monoclinic B2AsP in Cm; GFN1-xTB (tight binding); volume 13 Å3/atom
chalcopyrite ZnSiP2 in I-42d, +1% isotropic strain within the (001) plane; r2SCAN; volume 19 Å3/atom
trigonal RuCoNiAl3 in P3m1; PBEsol; volume 12 Å3/atom
orthorhombic FeZn2 in Cmcm; PBEsol; volume 13 Å3/atom
tetragonal CdHgZn2Te4 in P-4m2; SevenNet-l3i5 (machine-learned potential); volume 33 Å3/atom
tetragonal ScAu2Sb in P4/mmm; PET-OMAD-S (machine-learned potential); volume 19 Å3/atom
trigonal SrLaAg2P2 in P-3m1; PET-MAD-S 1.6 (machine-learned potential); volume 23 Å3/atom
tetragonal K6Au4BrCl in I4/mmm; r²SCAN+SOC; volume 30 Å3/atom
orthorhombic BaCu4As2 in Cmmm, under an applied pressure of 20 GPa; PET-OMAD-S (machine-learned potential); volume 15 Å3/atom; vs lab value: BaCu4As2 (R-3m) at ambient pressure: volume = 18.09 Å³/atom (diffraction)
hcp Ar, under an applied pressure of 2 GPa; PBEsol+D3(BJ); volume 28 Å3/atom
Ti2CSi in P63/mmc, +1% biaxial strain in the (0001) plane; SCAN; volume 13 Å3/atom
hexagonal GeC in P-6m2, -2% isotropic strain within the (0001) plane; r2SCAN; volume 12 Å3/atom
monoclinic TaAu2 in P2_1/m; HSE06; volume 17 Å3/atom
orthorhombic BaCaMg2Au4Sn2 in C222; r2SCAN; volume 24 Å3/atom
tetragonal KGaGeS4 in I-4; HSE06; volume 26 Å3/atom
monoclinic NbW4Mo in C2/m; PBEsol; volume 16 Å3/atom
PdTeSe in P3m1; OFR2; volume 22 Å3/atom
Ge8SiC in Imm2, -2.4% biaxial strain in the (001) plane; GFN1-xTB (tight binding); volume 21 Å3/atom
tetragonal InSb in P4/nmm; r2SCAN (remark: doubtful: it relaxed to a cell whose proportions differ from the given one's by over 8%); volume 30 Å3/atom; vs lab value: InSb (F-43m): volume = 33.85 Å³/atom (diffraction)
tetragonal RbMgH2F in P4/mmm; r2SCAN; volume 14 Å3/atom
monoclinic LiHgCl3 in C2/m; rVV10; volume 25 Å3/atom
tetragonal Na5BrI4 in I4/mmm; PBEsol; volume 32 Å3/atom
tetragonal Zr3FeRh2 in P4/mmm; HSE06 (remark: doubtful); volume 18 Å3/atom
monoclinic Sn2ZrTiS4Se4 in C2/m; r²SCAN+D3(BJ)-ATM; volume 24 Å3/atom
monoclinic Zr2CoNi in P2_1/m, -1% isotropic strain within the (001) plane; HSE06; volume 16 Å3/atom
tetragonal FeCuP in P4/nmm; HSE06; volume 12 Å3/atom
tetragonal FeAg2Cu in P4/mmm; r²SCAN+rVV10; volume 14 Å3/atom
Heusler LiRh2Si; MS1; volume 12 Å3/atom
tetragonal MgScZr2N in P4/mmm; PBEsol; volume 18 Å3/atom
monoclinic MgV2O6 in C2/m, -0.8% isotropic strain within the (010) plane; r²SCANh; volume 13 Å3/atom; vs lab value: unstrained MgV2O6 (C2/m): volume = 11.28 Å³/atom (diffraction)
rhombohedral NiCu2In4 in R-3m; r2SCAN; volume 19 Å3/atom
hexagonal BaPt3Cu2 in P6/mmm; HSEsol; volume 18 Å3/atom